crystal & symmetry & system & functional & remark & result & experiment \\
\hline
Tl₂SnCl₆ & Fm3̄m & biaxially strained by -3.6% in the (001) plane & MACE-MPA-0 (machine-learned potential) & - & strain energy Es 4.599 meV atom⁻¹; mean biaxial stress (tension positive) -0.808 GPa & - \\
Zr₂Ni & I4/mcm & - & SCAN & - & theoretical band-gap energy 0.00 eV & band gap = 0 eV (a metal, no gap) \\
CoGe2 & I4/mmm & - & DFT (r2SCAN) & doubtful: it includes the strain energy of another functional's geometry & energy relative to the Cmce phase 396.2 meV atom⁻¹ & - \\
ZrSnSe₂Te₂ & - & 2D form, biaxial in-plane strain ε = -3% & DFT (PBEsol) & doubtful & work function 5.15 eV & - \\
ordered Hf₁.₅Zr₀.₅N & Cc & - & PET-OMat-S (machine-learned potential) & - & enthalpy of formation -1.31 eV per atom & - \\
Mn3CuZn4 & Cmmm & - & PET-OMat-S (machine-learned potential) & - & Voigt–Reuss–Hill shear modulus 45.53 GPa; VRH-averaged elastic modulus E 117.0 GPa; ν_VRH 0.285; isotropic aggregate VP 4.485 km s⁻¹; polycrystalline transverse sound velocity 2.460 km s⁻¹; Debye temperature ΘD from the average sound velocity 342.8 K & - \\
V3Co & Pm-3n & +0.8% biaxial strain in the (001) plane & DFT (PBEsol) & - & strain energy Es 2.299 meV atom⁻¹; mean biaxial stress (tension positive) 3.804 GPa & - \\
ordered MoS₀.₅Se₁.₅ & - & 2D form, biaxial in-plane strain ε = -0.75% & DFT (PBEsol) & doubtful & VBM depth below vacuum 5.62 eV & - \\
Sn2Pb3Ge5 & I-4m2 & - & DFT (PBEsol) & - & theoretical density 6.686 g/cm³; mean NN distance 2.690 Å; unit-cell edge length a 4.409 Å; unit-cell parameter c 31.23 Å; average distance from the Pb site to its 4 nearest neighbors 2.724 Å & - \\
B2 NiAl & - & biaxially strained by -1.6% in the (111) plane & PET-OMat-S (machine-learned potential) & - & lowest optical-branch frequency at the BZ center (negative for an imaginary mode) 285.4 cm-1 & - \\
ordered Sc₀.₅In₀.₅N & P3̄m1 & - & DFT (LDA) & - & mh* (harmonic average over directions) 0.414 m0 & - \\
ordered BaZr₀.₅Ti₀.₅O₃ & P4/mmm & - & DFT (LDA) & doubtful: it includes the strain energy of another functional's geometry & enthalpy of formation -3.54 eV per atom & - \\
ordered Si₀.₅Ge₀.₅ & I4̄m2 & - & DFT (r2SCAN) & - & average volume per atom 16.9 A^3/atom & - \\
Mo2TiCrN4 & P2/m & - & DFT (PBE) & - & average volume per atom 9.7 A^3/atom & - \\
Sr₃Bi₂O₈ & R3̄m & fixed Sr₃V₂O₈ cell & PET-MAD-S 1.6 (machine-learned potential) & - & C11 136.8 GPa; C12 171.5 GPa; C13 141.2 GPa; C33 368.5 GPa; C44 -333.4 GPa & - \\
ordered Ge₀.₅Si₀.₅O₂ & C222₁ & +3.6% shear deformation between [010] and [100] & DFT (PBE) & - & effective mass of electrons 0.54 m0 & - \\
RuTi & Pm3̄m & fixed RuAl cell & DFT (LDA) & - & density of states N(E) averaged over approximately EF ± 0.2 eV 0.261 states/eV per atom; average electron speed at the Fermi level 7.998 10⁵ m/s & - \\
Li₂HfO₃ & C2/m & biaxially strained by +2% in the (001) plane & HSE06@PBE & - & theoretical band-gap energy 5.97 eV & - \\
ZrSiC₂ & R3m & - & DFT (PBEsol) & doubtful & static relative permittivity 20.8 & - \\
TaV₂CN₂ & Amm2 & biaxially strained by -2.4% in the (001) plane & DFT (PBE) & - & density of states N(E) averaged over approximately EF ± 0.2 eV 0.583 states/eV per atom; strain energy Es 26.78 meV atom⁻¹; mean biaxial stress (tension positive) -18.92 GPa & - \\
ZnSiN₂ & P3m1 & biaxially strained by +2.4% in the (0001) plane & PBE0@PBE & - & theoretical band-gap energy 2.68 eV & - \\
α-cristobalite SiO₂ & - & - & revTPSS & - & theoretical band-gap energy 5.87 eV & SiO2 (phase not stated): band gap = 9.0 eV (indirect) \\
ordered Hf₀.₅Zr₀.₅N & P6̄m2 & biaxially strained by +3% in the (112̄0) plane & DFT (PBEsol) & doubtful & average electron speed at the Fermi level 4.667 10⁵ m/s & - \\
NbMoN₂ & P6₃/mmc & - & DFT (PBE) & - & unit-cell edge length a 2.889 Å; unit-cell parameter c 11.58 Å; theoretical density 8.603 g/cm³; mean NN distance 2.182 Å; minimum first-shell distance around Mo 2.155 Å; longest Mo bond length in the first coordination shell 2.155 Å & - \\
ordered Ga₀.₅Al₀.₅P & R3m & uniaxial strain ε = -1.5% along [11̄00] & DFT (PBE) & - & mh* (harmonic average over directions) 0.271 m0; strain energy Es 1.944 meV atom⁻¹; uniaxial tensile stress (negative in compression) -1.938 GPa & - \\
ordered Cd₀.₂Zn₀.₈S & R3m & +2.4% equibiaxial strain in (101̄0), other strain components zero & DFT (PBEsol) & - & effective mass of electrons 0.15 m0 & - \\
GeBi₂Te₄ & R3̄m & under an applied pressure of 8 GPa & r2SCAN+rVV10 & - & average volume per atom 28.1 A^3/atom & GeBi2Te4 (R-3m) at ambient pressure: volume = 29.61 Å³/atom (diffraction) \\
Al2SbBr & P-6m2 & on the lattice of Ga2SbBr & DFT (LDA) & - & theoretical band-gap energy 0.00 eV & - \\
CrBr₂ & C2/m & under an applied pressure of 6 GPa & rVV10 & not the ground state & average volume per atom 22.7 A^3/atom & - \\
PbO & - & 2D form, εyy = +2.4%, other strain components zero, y in-plane and ⊥ shortest lattice vector & DFT (PBE) & - & conduction band minimum below the vacuum level 1.93 eV & - \\
Cd2SSe & P-4m2 & - & r2SCAN+rVV10 & - & Debye temperature ΘD from the average sound velocity 191.9 K & - \\
NbVO₅ & Cm & biaxially strained by -2.4% in the (001) plane & PET-MAD-S 1.6 (machine-learned potential) & - & average volume per atom 13.0 A^3/atom & - \\